DFT results

Formula & Symmetry & Theory & Remark & Maximum zone-center phonon frequency (no LO-TO splitting) [cm^-1] & measured \\
\hline
wurtzite gallium mononitride & No. 186 & r2SCAN+D3 & without LO-TO splitting & 704 & highest zone-centre phonon 692 cm⁻¹ (300 K, inelastic x-ray scattering) \\
Ta4AlC3 & P63/mmc & DFT-PBE & without LO-TO splitting & 671 & highest zone-centre phonon 685 cm⁻¹ (α, highest Raman-active mode, E1g, Raman spectroscopy) \\
chalcopyrite ZnGeP2 & I-42d & DFT-r2SCAN & without LO-TO splitting & 394 & highest zone-centre phonon 399 cm⁻¹ (optical phonon spectroscopy) \\
perovskite O$_{3}$TiY & - & MS2 & without LO-TO splitting & 622 & highest zone-centre phonon 650 cm⁻¹ (single crystal, 80 K, polarized Raman scattering) \\
double perovskite Ba2MgWO6 & Fm-3m & SCAN & without LO-TO splitting & 816 & highest zone-centre phonon 812 cm⁻¹ (powder, Raman) \\
cubic BaZrO3 & Pm-3m & vdW-DF3-opt2 & without LO-TO splitting & 504 & highest zone-centre phonon 520 cm⁻¹ (cubic perovskite, ceramic, IR spectroscopy) \\
orthorhombic KO$_{10}$V$_{4}$ & No. 63 & r2SCAN+D3 & without LO-TO splitting & 1083 & - \\
orthorhombic disilver tungstate & No. 34 & r2SCANh & without LO-TO splitting & 915 & Ag2WO4 (Fd-3m): highest zone-centre phonon 912 cm⁻¹ (powder, micro-Raman) \\
fluorite-type SrCl2 & Fm-3m & AM05 & without LO-TO splitting & 172 & - \\
rock-salt CaSe & Fm-3m & revTPSS & without LO-TO splitting & 179 & highest zone-centre phonon 168 cm⁻¹ (single crystal, infrared reflection) \\
tetragonal BiOCl & P4/nmm & rVV10 & without LO-TO splitting & 449 & - \\
2H-SnS2 & P-3m1 & PBEsol, harmonic, on the crystal relaxed again in that & without LO-TO splitting & 339 & highest zone-centre phonon 339 cm⁻¹ (single crystal, room-temperature far-infrared reflectivity) \\